PET-OMat-S (machine-learned potential) gives Ti4CuInN2 (P-6m2) an enthalpy of formation of -1.0 eV atom⁻¹. WC gives geversite (platinum diantimonide) a theoretical band gap of 0.0 eV. Measurements on it find a band gap of 0.1 eV. DFT-r2SCAN gives Al2Rh (Pmmm) (on the lattice of Al2Cu) a ⟨d_NN⟩ of 2.606 Å and a mean bond length between the Rh site and its 12 nearest neighbours of 2.698 Å. DFT-PBEsol predicts that MoPd3 (P63/mmc) has a c33 of 418.4 GPa, a c44 of 73.17 GPa, a Hill-averaged Poisson ratio of 0.325, a polycrystalline longitudinal elastic wave velocity v_l of 5.550 km s⁻¹, a polycrystalline shear wave velocity of 2.825 km s⁻¹ and a Debye temperature from elastic constants of 385.9 K. DFT-r2SCAN gives Sc3Ir2Cu (P4/mmm) an enthalpy of formation of -0.9 eV atom⁻¹. DFT-PBEsol gives InGa3Sb4 (I-42m) a Debye temperature from elastic constants of 235.7 K. DFT-PBEsol gives Mg2Ti2Au2AgZn (P-4m2) a DOS within ~0.2 eV of E_F of 0.398 states/eV per atom, a G_H of 44.98 GPa, an E_VRH of 119.4 GPa, a c11 of 203.5 GPa, a c12 of 38.25 GPa and a c13 of 104.7 GPa. DFT-r2SCAN gives Li2YAlO4 (I-42m) a volume of 10 Å3/atom. vdW-DF3-opt2 gives PdPtAgGa (I4/mmm) a DOS within ~0.4 eV of E_F of 0.277 states/eV per atom and an enthalpy of mixing ΔH_mix from the P4/mmm end members Pt2AgGa and Pd2AgGa of -12.04 meV/atom. DFT-PBEsol gives HfPd3 (Pm-3m) a volume of 15 Å3/atom. Measurements on HfPd3 (P63/mmc) find a volume of 15.57 Å³/atom (diffraction). DFT-PBEsol gives Be2SnZn2Te5 (Imm2) an enthalpy of formation of -0.3 eV atom⁻¹. SCAN predicts that Li2TeI3Br3 (Cm) (remark: doubtful: it includes the strain energy of another functional's geometry) has an enthalpy of formation of -1.0 eV atom⁻¹. DFT-PBEsol gives TiMo3CN (Imm2) a bulk resistivity at room temperature of 32 uOhm cm. MS0 gives AgBC4N4 (P-43m) a theoretical band gap of 4.6 eV. DFT (LDA) gives IrNiCu (I4mm) (at 10 GPa) a wavenumber of the lowest-lying optical phonon at the Brillouin zone centre (negative if imaginary) of 159.0 cm⁻¹. HSE12s+SOC predicts that Nb6TeSe (Pm-3) has a polycrystalline longitudinal elastic wave velocity v_l of 5.767 km s⁻¹, a polycrystalline shear wave velocity of 3.240 km s⁻¹ and a Debye temperature from elastic constants of 415.1 K. DFT-r2SCAN predicts that Na2GeBr2Cl2 (Cmmm) (+3% uniaxial strain along [010], other dimensions held) has a ⟨d_NN⟩ of 2.777 Å, a minimum distance from Br to its nearest neighbors of 2.815 Å and a maximum distance from Br to its first-shell neighbors of 3.063 Å. AM05 gives SrCO3 (Imm2) (remark: doubtful) a hole eff. mass (directional harmonic avg.) of 3.530 m0. HSE06+BSE predicts that AgSnGaF6 (P312) (at 10 GPa) has a binding energy of the lowest Q = 0 exciton of 1.125 eV, a lowest bright exciton energy of 3.182 eV and a 589 nm refractive index with excitonic contributions included of 1.949. PET-OMat-S (machine-learned potential) gives CuPd2Sn (Fm-3m) (remark: without LO-TO splitting) a highest phonon wavenumber at q = 0 (without LO–TO splitting) of 171 cm⁻¹. PET-OMat-S (machine-learned potential) predicts that InGa5P5Sb (P3m1) (on the lattice of InGa5As5Sb) (remark: without LO-TO splitting) has a highest phonon wavenumber at q = 0 (without LO–TO splitting) of 316 cm⁻¹. DFT-r2SCAN predicts that Si5C (Imm2) has a DOS within ~0.2 eV of E_F of 0.044 states/eV per atom. PET-OMat-S+D3(BJ) (machine-learned potential) gives Li3SbSeS3 (Cm) a volume of 22 Å3/atom. rVV10 predicts that NiVF6 (R-3) (remark: not the ground state; doubtful: it includes the strain energy of another functional's geometry) has an enthalpy of formation of -2.5 eV atom⁻¹. DFT-r2SCAN gives SrPtCu (P-6m2) a basal-plane ρ_e-ph at 300 K of 5.492 uOhm cm, a phonon-limited resistivity along the c axis at 300 K of 17.48 uOhm cm, an electron-phonon coupling constant λ of 0.135 and an electronic MFP λ_e (T = 300 K) of 23.71 nm. M11 gives GeSi3 (P-3m1) a theoretical band gap of 4.7 eV. DFT-HSE06 gives SnGe2N4 (Imma) a theoretical minimum direct band gap of 2.030 eV. TM predicts that As5AlN3P3 (P3m1) has an enthalpy of formation of 0.4 eV atom⁻¹. TPSSh gives PbTi2O5 (Pmmn) (at 1.5 GPa) a theoretical band gap of 3.0 eV. v2-sregTM predicts that rock-salt GaTe (Fm-3m) has a theoretical band gap of 0.0 eV. As measured, GaTe (C2/m) has a band gap of 1.8 eV (0 K). DFT-r2SCAN gives Mg2Zn3S3Te2 (R3m) a D_calc of 4.040 g/cm³, a ⟨d_NN⟩ of 2.435 Å, a lattice parameter a of 4.090 Å, a c-axis lattice parameter of 50.73 Å and a mean bond length between the Mg site and its 4 nearest neighbours of 2.587 Å. HISS+SOC gives AgHg2InSe3S (Cm) a theoretical band gap of 0.6 eV.